Simulation summary

With PBEsol, we obtain for β-cristobalite SiO2 in I-42d (uniaxial [001] strain of -2%) an average transverse strain of 0.619 %.

With r2SCAN, we obtain for beta-AgI in P63mc (at 4 GPa) an average volume per atom of 32 Å³ per atom. When AgI (P63mc) at ambient pressure is measured, the volume is 34.03 Å³/atom (diffraction).

With PBEsol, we obtain for ordered Sc0.5In0.5N in P-4m2 (-1% isotropic strain within the (001) plane) a length of lattice vector a of 3.459 Å, a cell length c of 4.904 Å, a density of 5.314 g/cm^3, a mean nearest-neighbour distance of 2.102 Å, a shortest N–neighbor distance in the first coordination shell of 2.084 Å and a longest N bond length in the first coordination shell of 2.157 Å.

With PBEsol, we obtain for wurtzite HgS a density of 7.564 g/cm^3, a length of lattice vector a of 4.167 Å, a cell length c of 6.795 Å and an average nearest-neighbor distance at the 4-coordinate Hg site of 2.550 Å. When HgS (cinnabar, P3121) is measured, the density is 8.1 g/cm³.

With LDA, we obtain for Ag2Ga3 in P-3m1 (remark: doubtful: it includes the strain energy of another functional's geometry) a heat of formation of 0.0 eV/atom.

Calculations on MoPt in Pmma with MACE-MPA-0 (machine-learned potential) yield an average volume per atom of 15 Å³ per atom.

With PBEsol, we obtain for Hf2Au in I4/mmm a bulk modulus K of 148 GPa.

Calculations on ordered Al0.25Sc0.25In0.5N in I-4m2 with TPSS yield a direction-averaged hole mass mh (harmonic mean) of 0.828 m₀.

With PET-OMat-S (machine-learned potential), we obtain for L10 TiAl (under 6 GPa) (remark: without LO-TO splitting) a highest Γ-point phonon frequency of 328 cm⁻¹.

Calculations on CoCuAl2 in Fm-3m with PBEsol yield an average volume per atom of 12 Å³ per atom.

Calculations on KO3Br in R3m (at 1.5 GPa) with LDA yield a theoretical lowest direct band-gap energy E_dir of 3.417 eV.

Calculations on Ti in P6/mmm with GFN1-xTB (tight binding) (remark: without LO-TO splitting) yield a highest Γ-point phonon frequency of 279 cm⁻¹.